DFT results

With r2SCAN, we obtain for Sr4Ir3C5 (C2/m, #12) a mean atomic volume of 19.1 Å3/atom. With r2SCAN, we obtain for Ca5Au2N4 (P4/ncc, #130) a shear modulus G of 35 GPa and an E of 90 GPa. As measured, Ca5Al2Sb6 (Pbam) has a thermal conductivity of 1.5 W/(m K) (polycrystal, 305 K, less the electrons' part). Calculations on Ca5Al2Sb6 (Pbam, #55) (temperature: 300) with HSE06 yield a HSE06 lattice thermal conductivity κ_lat in the c direction at 300 K from the phonon Boltzmann equation of 2.43 W/(m K). With r2SCAN, we obtain for the (0001) surface of Sc3CuGa2 (P-3m1, #164) a surface formation energy of 1.42 J m⁻².